Calculated properties

crystal  symmetry  case  method  remark  result  experiment
GaInYScN<sub>4</sub>  No. 160  1/1 superlattice  AM05  -  effective mass of electrons 0.34 m_0  -
ordered Sn<sub>0.125</sub>Ge<sub>0.125</sub>Si<sub>0.75</sub>  No. 156  1/1 superlattice  PBE  -  volumetric mass density 3.319 g/cm3; mean distance to the closest neighbouring atom 2.410 Å; lattice parameter a 3.973 Å; cell length c 13.17 Å; average bond length from Ge to its 4 closest atoms 2.436 Å; average bond length from Sn to its 4 closest atoms 2.548 Å  -
IrO<sub>2</sub> (iridium oxide)  -  ultrathin sheet, bilayer, one layer rotated by 180°, O directly above O  PBEsol  -  work function 6.4 eV  -
SrMgZnN<sub>2</sub> (strontium magnesium zinc nitride)  No. 13  2/2 superlattice  PET-OMat-S (machine-learned potential)  -  E<sub>f</sub> -0.5 eV atom⁻¹  -
MnNi<sub>3</sub>Al<sub>2</sub>Zn<sub>2</sub> intermetallic  No. 99  2/2 superlattice  PBEsol  -  net magnetic moment μ 0.3 Bohr magnetons per atom  -
SrScSi<sub>4</sub> (strontium scandium silicide)  No. 119  -  PBEsol  -  E<sub>f</sub> -0.4 eV atom⁻¹  -
Al2SeS  -  sheet, two layers, parallel, Se over a hollow  PBE+D3(BJ)  doubtful  valence band maximum below the vacuum level 5.9 eV  -
FeCoNi intermetallic  No. 25  1/1 superlattice  PBE  -  atomic volume 11 A^3/atom  -
MnFeNi<sub>2</sub>Ge<sub>2</sub> (manganese iron nickel germanide)  No. 164  1/1 superlattice  optB86b-vdW  -  calculated bandgap 0.0 eV  -
ordered In<sub>0.5</sub>Ga<sub>0.5</sub>Se<sub>0.5</sub>Te<sub>0.5</sub>  -  ultrathin sheet, parallel bilayer, Se-on-Ga stacking  HSE06@PBE  -  calculated bandgap 1.6 eV  -
Mg<sub>2</sub>Cu<sub>2</sub>SnSb (magnesium copper tin antimonide)  No. 115  1/1 superlattice  PBEsol  -  E<sub>f</sub> -0.2 eV atom⁻¹  -
MoSSe  -  ultrathin sheet, parallel bilayer, S-on-Mo stacking  PBE+D3(BJ)  -  calculated E<sub>g</sub>^dir 1.107 eV  -
AuSn2Sb2  Pban  2 + 2 superlattice  PET-OMAD-S (machine-learned potential)  -  atomic volume 25 A^3/atom  -
TaNbMo2As4  P-1  2 + 2 superlattice  PET-MAD-S 1.6 (machine-learned potential)  -  incompressibility 140 GPa  -
SnS<sub>2</sub> (tin sulfide)  -  ultrathin sheet, parallel bilayer, S-on-Sn stacking  LDA  -  valence band maximum below the vacuum level 6.9 eV  -
ordered Mg<sub>0.5</sub>Cd<sub>0.5</sub>Se<sub>0.5</sub>S<sub>0.5</sub>  No. 7  2/2 superlattice  PBEsol  -  atomic volume 25 A^3/atom  -
WSe<sub>2</sub> (tungsten selenide)  -  ultrathin sheet, parallel-stacked bilayer, Se on top of Se  r²SCAN+rVV10  -  valence band maximum below the vacuum level 5.3 eV  -
Ti2NbVCr2N6  P-3m1  2 + 2 superlattice  LDA  -  density of states N(E) averaged over approximately E<sub>F</sub> ± 0.4 eV 0.651 states/eV per atom; spin polarisation in the vicinity of the Fermi level 17.17 %; largest local magnetic moment (spin contribution) 1.830 Bohr magnetons  -
InTe (indium telluride)  -  ultrathin sheet, bilayer, one layer rotated by 180°, Te directly above Te  PBE+D3(BJ)  -  electron affinity (EA) 3.9 eV  -
Ni  Fm-3m  -  PBE  -  density of states N(E) averaged over approximately E<sub>F</sub> ± 0.4 eV 1.562 states/eV per atom; spin polarisation in the vicinity of the Fermi level -66.83 %; largest local magnetic moment (spin contribution) 0.628 Bohr magnetons; directionally averaged bare plasma frequency 6.973 eV; direction-averaged ρλ 4.159 10⁻¹⁶ Ω m²  ordered moment 0.6 μB (for Ni, reduced to saturation at 0 K), plasma energy 4.9 eV; Ni (Fm-3m): product of resistivity and mean free path 18.3 10⁻¹⁶ Ω m² (film, 295 K, by Fuchs' model, Fuchs-Sondheimer fit of resistivity against thickness)
ordered Hf<sub>0.5</sub>Zr<sub>0.5</sub>VSiGe  No. 25  1/1 superlattice  LDA  -  E<sub>f</sub> -0.4 eV atom⁻¹  -
ordered HgSe<sub>0.5</sub>Te<sub>0.25</sub>S<sub>0.25</sub>  No. 156  2/2 superlattice  PBE  -  E<sub>f</sub> -0.1 eV atom⁻¹  -
MoWRe6  P-6m2  2 + 2 superlattice  WC  -  density of states N(E) averaged over approximately E<sub>F</sub> ± 0.4 eV 0.976 states/eV per atom  -
MoSTe  -  ultrathin sheet, 180°-twisted bilayer, Te-on-Mo stacking  LDA  doubtful  work function 5.9 eV  -